Bi2Sb2Te3 in R-3m, temperature: 300, doping: 20 by r2SCAN meta-GGA → electron conductivity effective mass m*c (n = 10²⁰ cm⁻³, T = 300 K) 0.14 m0, complexity factor Nv*K* at an electron doping level of 10²⁰ cm⁻³ and T = 300 K 19.5, maximum n-type power factor along the best axis at 300 K (τ = 10 fs) 34.9 μW/(cm K²), hole m*_cond at p = 10²⁰ cm⁻³ and 300 K 0.16 m0, Fermi surface complexity factor at 300 K for a hole concentration of 10²⁰ cm⁻³ 7.7, peak thermoelectric power factor (PF) for holes along the most favourable axis at 300 K with a constant relaxation time of 10 fs 12.7 μW/(cm K²)
MoLa2O6 in I-42m by r2SCAN meta-GGA → cell volume per atom 16.6 Å³/atom [expt.: volume 14.85 Å³/atom (diffraction)]
cubic barium metastannate by G0W0 from r²SCAN → calculated G0W0 band gap to which the spectrum is shifted 2.97 eV, calculated G0W0 band gap 2.97 eV [expt.: band gap 3.1 eV (perovskite)]
Ni6Be2H3 in P4/mmm by r2SCAN meta-GGA → net magnetization 0.00 μ_B/atom
AgBi(IO3)4 in Cc by rev-vdW-DF2 → cell volume per atom 15.6 Å³/atom
α-chromic oxide by r²SCAN+U+rVV10 → formation energy -2.39 eV/atom [expt.: formation enthalpy -1139.7 kJ/mol (298 K)]
Nb2Se3 in P21/m by r²SCAN, from the optical spectrum → plasma frequency of the Drude term 1.75 eV
zirconium orthogermanate (ZrGeO4) in I41md by r2SCAN meta-GGA → cell volume per atom 11.1 Å³/atom [expt.: ZrGeO4 (I41/a): volume 10.41 Å³/atom (diffraction)]